formula, symmetry, case, theory, remark, maximum zone-center phonon frequency (no LO-TO splitting) [cm^-1], measured
Ge3Si5, Cmm2, at 6 GPa, GFN1-xTB (tight binding), without LO-TO splitting, 489, -
ScZnAlC2, "P-4m2, tetragonal", at 8 GPa, DFT (PBEsol), without LO-TO splitting, 601, -
Ba3ZrHf2O9, "P-3m1, trigonal", -, MACE-MPA-0 (machine-learned potential), without LO-TO splitting, 746, -
InGa2Al3P6, Pm, -, MACE-MPA-0 (machine-learned potential), without LO-TO splitting, 426, -
Ru3NiSi4, "R3, rhombohedral", -, PET-OMat-S (machine-learned potential), without LO-TO splitting, 418, -
HgMgS2, "P3m1, trigonal", "+2% uniaxial strain along [0001], other dimensions held", DFT (PBE), without LO-TO splitting, 301, -
RuNiAl2, "P4/mmm, tetragonal", -1.5% uniaxial strain along [100], DFT (PBEsol), without LO-TO splitting, 384, -
Ba2PbNb3O9, "P4/mmm, tetragonal", -, SevenNet-0 (machine-learned potential), without LO-TO splitting, 500, -
LiH (lithium hydride), "Fm-3m, cubic", -1.6% uniaxial strain along [111], DFT (PBEsol), without LO-TO splitting, 644, unstrained LiH (Fm-3m): highest zone-centre phonon 590.4 cm⁻¹ (zone-centre TO phonon)
BaAlGa, "P-6m2, hexagonal", -, PBEsol+D3(BJ), without LO-TO splitting, 287, -
Ge2Sc2Te5, "P-3m1, trigonal", +2.4% biaxial strain in the (0001) plane, rVV10, without LO-TO splitting, 213, -
delta′-LiAl3, Pm-3m, -0.75% uniaxial strain along [111], DFT (PBEsol), without LO-TO splitting, 381, -
Rb2ThF6, "P-62m, hexagonal", on the lattice of K2ThF6, r2SCAN meta-GGA, without LO-TO splitting, 471, -
AlGaN2, "R3m, rhombohedral", -, DFT (PBE), without LO-TO splitting, 691, -
Cu3Au-type La3In, -, -, PBE+rVV10L, without LO-TO splitting, 104, -
hcp silver, "P63/mmc, hexagonal", -, r2SCAN meta-GGA, without LO-TO splitting, 164, -
hawleyite (cadmium sulfide), -, -0.75% uniaxial strain along [111], DFT (PBE), without LO-TO splitting, 219, "CdS (F-43m): highest zone-centre phonon 246 cm⁻¹ (film, 4.1 nm, 100 K, in situ resonant Raman)"
alpha-quartz silica, -, -, DFT (PBEsol), without LO-TO splitting, 1140, "highest zone-centre phonon 1157 cm⁻¹ (1.5 K, infrared reflectivity fit)"
MnFePtNi5, P4/mmm, -, MACE-MPA-0 (machine-learned potential), without LO-TO splitting, 254, -
HfO2 (hafnium oxide), "P42/nmc, tetragonal", +0.8% uniaxial strain along [100], DFT (PBEsol), without LO-TO splitting, 662, unstrained HfO2 (P21/c): highest zone-centre phonon 773 cm⁻¹ (Raman scattering)
Ba2LaSbO6, "R-3, rhombohedral", -, DFT (PBE), without LO-TO splitting, 672, -
Mg2CdZn3Se6, P3m1, -, MACE-MPA-0 (machine-learned potential), without LO-TO splitting, 294, -
BiSbSe2Te, -, freestanding sheet, DFT (PBEsol), without LO-TO splitting, 189, -
CdZnSSe, "R3m, rhombohedral", -1% biaxial strain in the (0001) plane, DFT (PBEsol), without LO-TO splitting, 278, -